Compound & Symmetry & lab value & Functional & Result \\
\hline
Pb$_{2}$SnO$_{4}$ (lead-tin yellow type I) & P4$_{2}$/mbc & - & Boltzmann equation in r2SCAN & off-diagonal share of the lattice thermal conductivity at 300 K from r2SCAN Boltzmann transport 10.66 %; κ$_{L}$,max/κ$_{L}$,min (r2SCAN, 300 K) 1.77; lowest directional κ$_{L}$ at 300 K (r2SCAN) 2.47 W/(m·K); mode-averaged phonon linewidth normalized by frequency at 300 K with the r2SCAN meta-GGA 2.4 %; average κ$_{L}$ at 300 K (BTE, r2SCAN) 3.11 W/(m·K) \\
ZnInAsTe & R3m & - & Boltzmann equation in r2SCAN+rVV10 & off-diagonal share of the lattice thermal conductivity at 300 K from r2SCAN Boltzmann transport 0.59 %; max-to-min anisotropy ratio of the phonon thermal conductivity at 300 K from r²SCAN BTE calculations 1.24; lowest directional κ$_{L}$ at 300 K (r2SCAN, phonon BTE) 10.56 W/(m·K); average frequency-normalised phonon linewidth at 300 K (Boltzmann transport, r2SCAN) 1.57 %; average lattice thermal conductivity at 300 K (r2SCAN+rVV10) 12.3 W/(m·K) \\
alpha-zinc orthovanadate & - & - & Boltzmann equation in r2SCAN & off-diagonal share of the lattice thermal conductivity at 300 K from r2SCAN Boltzmann transport 17.00 %; max-to-min anisotropy ratio of the phonon thermal conductivity at 300 K from r²SCAN BTE calculations 1.26; lowest directional κ$_{L}$ at 300 K (r2SCAN, phonon BTE) 3.03 W/(m·K); average frequency-normalised phonon linewidth at 300 K (Boltzmann transport, r2SCAN) 3.90 %; average κ$_{L}$ at 300 K (BTE, r2SCAN) 3.30 W/(m·K) \\
PbSnTe2 & R-3m & Pb0.5Sn0.5Te (alloy, Fm-3m): thermal conductivity 0.77 W/(m K) (295 K, less the electrons' part) & Boltzmann equation in r2SCAN+rVV10 & off-diagonal share of the lattice thermal conductivity at 300 K from r2SCAN Boltzmann transport 21.19 %; max-to-min anisotropy ratio of the phonon thermal conductivity at 300 K from r²SCAN BTE calculations 1.03; lowest directional κ$_{L}$ at 300 K (r2SCAN, phonon BTE) 1.10 W/(m·K); mean fractional phonon linewidth ⟨Γ/ω⟩ at T = 300 K from vdW-corrected r²SCAN 6.6 %; average κ$_{L}$ at 300 K (BTE, r2SCAN) 1.12 W/(m·K) \\
In4SnSb2Se & I-42m & - & Boltzmann equation in r2SCAN+rVV10 & off-diagonal share of the lattice thermal conductivity at 300 K from r2SCAN Boltzmann transport 1.69 %; average frequency-normalised phonon linewidth at 300 K (Boltzmann transport, r2SCAN) 1.59 % \\
FeSi-type ruthenium monosilicide & - & - & Boltzmann equation in r2SCAN & off-diagonal share of the lattice thermal conductivity at 300 K from r2SCAN Boltzmann transport 1.05 %; max-to-min anisotropy ratio of the phonon thermal conductivity at 300 K from r²SCAN BTE calculations 1.00; lowest directional κ$_{L}$ at 300 K (r2SCAN) 16.02 W/(m·K); average frequency-normalised phonon linewidth at 300 K (Boltzmann transport, r2SCAN) 0.65 %; average κ$_{L}$ at 300 K (BTE, r2SCAN) 16.02 W/(m·K) \\
ordered Mg$_{0.5}$Hg$_{0.5}$Te & R3m & - & Boltzmann equation in r2SCAN+rVV10 & off-diagonal share of the lattice thermal conductivity at 300 K from r2SCAN Boltzmann transport 5.48 %; max-to-min anisotropy ratio of the phonon thermal conductivity at 300 K from r²SCAN BTE calculations 1.57; lowest directional κ$_{L}$ at 300 K (r2SCAN, phonon BTE) 1.13 W/(m·K); average frequency-normalised phonon linewidth at 300 K (Boltzmann transport, r2SCAN) 5.80 %; average lattice thermal conductivity at 300 K (r2SCAN+rVV10) 1.56 W/(m·K) \\
B1 calcium polonide & - & - & Boltzmann equation in r2SCAN & off-diagonal share of the lattice thermal conductivity at 300 K from r2SCAN Boltzmann transport 0.65 %; max-to-min anisotropy ratio of the phonon thermal conductivity at 300 K from r²SCAN BTE calculations 1.00; lowest directional κ$_{L}$ at 300 K (r2SCAN, phonon BTE) 8.06 W/(m·K); average frequency-normalised phonon linewidth at 300 K (Boltzmann transport, r2SCAN) 2.23 %; average κ$_{L}$ at 300 K (BTE, r2SCAN) 8.06 W/(m·K); direction-averaged κ$_{L}$ (r2SCAN, 300 K, 20 nm grains) 2.28 W/(m·K) \\
antifluorite magnesium silicide & - & thermal conductivity 8.75 W/(m K) (300 K, total thermal conductivity) & Boltzmann equation in r2SCAN & off-diagonal share of the lattice thermal conductivity at 300 K from r2SCAN Boltzmann transport 1.04 %; max-to-min anisotropy ratio of the phonon thermal conductivity at 300 K from r²SCAN BTE calculations 1.00; lowest directional κ$_{L}$ at 300 K (r2SCAN, phonon BTE) 12.43 W/(m·K); average frequency-normalised phonon linewidth at 300 K (Boltzmann transport, r2SCAN) 1.39 %; average κ$_{L}$ at 300 K (BTE, r2SCAN) 12.43 W/(m·K); direction-averaged κ$_{L}$ (r2SCAN, 300 K, 50 nm grains) 7.2 W/(m·K) \\
ordered MgSe$_{0.5}$S$_{0.5}$ & R3m & - & Boltzmann equation in r2SCAN+rVV10 & off-diagonal share of the lattice thermal conductivity at 300 K from r2SCAN Boltzmann transport 0.00 %; max-to-min anisotropy ratio of the phonon thermal conductivity at 300 K from r²SCAN BTE calculations 1.49; lowest directional κ$_{L}$ at 300 K (r2SCAN, phonon BTE) 14.43 W/(m·K); average frequency-normalised phonon linewidth at 300 K (Boltzmann transport, r2SCAN) 0.70 %; average lattice thermal conductivity at 300 K (r2SCAN+rVV10) 19.1 W/(m·K) \\
CaCu$_{2}$SiTeSe$_{3}$ & Cm & - & Boltzmann equation in r2SCAN & off-diagonal share of the lattice thermal conductivity at 300 K from r2SCAN Boltzmann transport 14.65 %; max-to-min anisotropy ratio of the phonon thermal conductivity at 300 K from r²SCAN BTE calculations 1.25; lowest directional κ$_{L}$ at 300 K (r2SCAN, phonon BTE) 1.11 W/(m·K); mode-averaged phonon linewidth normalized by frequency at 300 K with the r2SCAN meta-GGA 5.1 %; average κ$_{L}$ at 300 K (BTE, r2SCAN) 1.23 W/(m·K) \\
BaSb2O6 & P-31m & - & Boltzmann equation in r2SCAN & off-diagonal share of the lattice thermal conductivity at 300 K from r2SCAN Boltzmann transport 2.28 %; max-to-min anisotropy ratio of the phonon thermal conductivity at 300 K from r²SCAN BTE calculations 2.70; lowest directional κ$_{L}$ at 300 K (r2SCAN, phonon BTE) 3.93 W/(m·K); average frequency-normalised phonon linewidth at 300 K (Boltzmann transport, r2SCAN) 0.92 %; Tr(κ$_{L}$)/3 (r2SCAN, T = 300 K) 8.38 W/(m·K) \\
BaGeS$_{3}$ & P2$_{1}$/c & - & Boltzmann equation in r2SCAN & off-diagonal share of the lattice thermal conductivity at 300 K from r2SCAN Boltzmann transport 38.35 %; κ$_{L}$,max/κ$_{L}$,min (r2SCAN, 300 K) 1.16; lowest directional κ$_{L}$ at 300 K (r2SCAN) 0.45 W/(m·K); mode-averaged phonon linewidth normalized by frequency at 300 K with the r2SCAN meta-GGA 4.7 %; average κ$_{L}$ at 300 K (BTE, r2SCAN) 0.50 W/(m·K) \\
orthorhombic calcium hafnate & Pnma & - & Boltzmann equation in r2SCAN & off-diagonal share of the lattice thermal conductivity at 300 K from r2SCAN Boltzmann transport 10.00 %; max-to-min anisotropy ratio of the phonon thermal conductivity at 300 K from r²SCAN BTE calculations 1.17; lowest directional κ$_{L}$ at 300 K (r2SCAN, phonon BTE) 4.47 W/(m·K); average frequency-normalised phonon linewidth at 300 K (Boltzmann transport, r2SCAN) 2.30 %; Tr(κ$_{L}$)/3 (r2SCAN, T = 300 K) 4.9 W/(m·K) \\
Mn$_{2}$ScO$_{6}$ & P$\bar{3}$1m & - & Boltzmann equation in r2SCAN & off-diagonal share of the lattice thermal conductivity at 300 K from r2SCAN Boltzmann transport 3.59 %; average frequency-normalised phonon linewidth at 300 K (Boltzmann transport, r2SCAN) 1.47 % \\
Cu2CdSiSe4 & Pmn21 & - & Boltzmann equation in r2SCAN+rVV10 & off-diagonal share of the lattice thermal conductivity at 300 K from r2SCAN Boltzmann transport 4.00 %; max-to-min anisotropy ratio of the phonon thermal conductivity at 300 K from r²SCAN BTE calculations 1.46; lowest directional κ$_{L}$ at 300 K (r2SCAN, phonon BTE) 2.14 W/(m·K); average frequency-normalised phonon linewidth at 300 K (Boltzmann transport, r2SCAN) 3.10 %; average κ$_{L}$ at 300 K (BTE, r2SCAN) 2.77 W/(m·K) \\
Si2BP & I-42d & - & Boltzmann equation in r2SCAN & off-diagonal share of the lattice thermal conductivity at 300 K from r2SCAN Boltzmann transport 0.28 %; max-to-min anisotropy ratio of the phonon thermal conductivity at 300 K from r²SCAN BTE calculations 1.02; lowest directional κ$_{L}$ at 300 K (r2SCAN, phonon BTE) 161.39 W/(m·K); average frequency-normalised phonon linewidth at 300 K (Boltzmann transport, r2SCAN) 0.19 %; average κ$_{L}$ at 300 K (BTE, r2SCAN) 162.53 W/(m·K) \\
Hg$_{2}$Ge$_{2}$AsP$_{3}$ & C2 & - & Boltzmann equation in r2SCAN+rVV10 & off-diagonal share of the lattice thermal conductivity at 300 K from r2SCAN Boltzmann transport 2.75 %; max-to-min anisotropy ratio of the phonon thermal conductivity at 300 K from r²SCAN BTE calculations 1.12; lowest directional κ$_{L}$ at 300 K (r2SCAN, phonon BTE) 1.83 W/(m·K); average frequency-normalised phonon linewidth at 300 K (Boltzmann transport, r2SCAN) 1.48 %; average lattice thermal conductivity at 300 K (r2SCAN+rVV10) 1.97 W/(m·K) \\
chalcopyrite magnesium germanium arsenide & - & - & Boltzmann equation in r2SCAN & off-diagonal share of the lattice thermal conductivity at 300 K from r2SCAN Boltzmann transport 1.00 %; max-to-min anisotropy ratio of the phonon thermal conductivity at 300 K from r²SCAN BTE calculations 1.12; lowest directional κ$_{L}$ at 300 K (r2SCAN, phonon BTE) 15.28 W/(m·K); mode-averaged phonon linewidth normalized by frequency at 300 K with the r2SCAN meta-GGA 0.6 %; average κ$_{L}$ at 300 K (BTE, r2SCAN) 15.91 W/(m·K) \\
MgB$_{4}$ (magnesium tetraboride) & Pnma & - & Boltzmann equation in r2SCAN & off-diagonal share of the lattice thermal conductivity at 300 K from r2SCAN Boltzmann transport 4.00 %; max-to-min anisotropy ratio of the phonon thermal conductivity at 300 K from r²SCAN BTE calculations 1.68; lowest directional κ$_{L}$ at 300 K (r2SCAN, phonon BTE) 10.03 W/(m·K); mode-averaged phonon linewidth normalized by frequency at 300 K with the r2SCAN meta-GGA 1.1 %; average κ$_{L}$ at 300 K (BTE, r2SCAN) 12.98 W/(m·K) \\
LaCuSe$_{2}$ & P2$_{1}$/c & - & Boltzmann equation in r2SCAN & off-diagonal share of the lattice thermal conductivity at 300 K from r2SCAN Boltzmann transport 17.42 %; max-to-min anisotropy ratio of the phonon thermal conductivity at 300 K from r²SCAN BTE calculations 1.21; lowest directional κ$_{L}$ at 300 K (r2SCAN, phonon BTE) 1.16 W/(m·K); average frequency-normalised phonon linewidth at 300 K (Boltzmann transport, r2SCAN) 5.73 %; average κ$_{L}$ at 300 K (BTE, r2SCAN) 1.26 W/(m·K); direction-averaged κ$_{L}$ (r2SCAN, 300 K, 20 nm grains) 0.705 W/(m·K) \\
tetradymite-type Bi$_{2}$Te$_{2}$Se & R$\bar{3}$m & thermal conductivity 1.56 W/(m K) & Boltzmann equation in r2SCAN+rVV10 & off-diagonal share of the lattice thermal conductivity at 300 K from r2SCAN Boltzmann transport 6.00 %; max-to-min anisotropy ratio of the phonon thermal conductivity at 300 K from r²SCAN BTE calculations 3.39; lowest directional κ$_{L}$ at 300 K (r2SCAN, phonon BTE) 0.72 W/(m·K); average frequency-normalised phonon linewidth at 300 K (Boltzmann transport, r2SCAN) 3.10 %; average κ$_{L}$ at 300 K (BTE, r2SCAN) 1.87 W/(m·K) \\
In$_{2}$SnTe & I$\bar{4}$2d & - & Boltzmann equation in r2SCAN+rVV10 & off-diagonal share of the lattice thermal conductivity at 300 K from r2SCAN Boltzmann transport 2.47 %; maximum-to-minimum directional phonon thermal conductivity ratio at 300 K from vdW-corrected r²SCAN 1.13; vdW-corrected r2SCAN phonon thermal conductivity κ$_{ph}$ in the direction of poorest heat conduction at 300 K 3.66 W/(m·K); mean fractional phonon linewidth ⟨Γ/ω⟩ at T = 300 K from vdW-corrected r²SCAN 2.0 %; average κ$_{L}$ at 300 K (BTE, r2SCAN) 3.97 W/(m·K) \\
Pb$_{2}$Y$_{2}$O$_{7}$ & Fd$\bar{3}$m & - & Boltzmann equation in r2SCAN & off-diagonal share of the lattice thermal conductivity at 300 K from r2SCAN Boltzmann transport 11.00 %; max-to-min anisotropy ratio of the phonon thermal conductivity at 300 K from r²SCAN BTE calculations 1.00; lowest directional κ$_{L}$ at 300 K (r2SCAN, phonon BTE) 4.62 W/(m·K); mode-averaged phonon linewidth normalized by frequency at 300 K with the r2SCAN meta-GGA 4.2 %; Tr(κ$_{L}$)/3 (r2SCAN, T = 300 K) 4.62 W/(m·K) \\
ZrCuSiAs-type LaZnAsO & - & - & Boltzmann equation in r2SCAN & off-diagonal share of the lattice thermal conductivity at 300 K from r2SCAN Boltzmann transport 3.00 %; max-to-min anisotropy ratio of the phonon thermal conductivity at 300 K from r²SCAN BTE calculations 2.45; lowest directional κ$_{L}$ at 300 K (r2SCAN, phonon BTE) 3.12 W/(m·K); average frequency-normalised phonon linewidth at 300 K (Boltzmann transport, r2SCAN) 2.00 %; Tr(κ$_{L}$)/3 (r2SCAN, T = 300 K) 6.1 W/(m·K) \\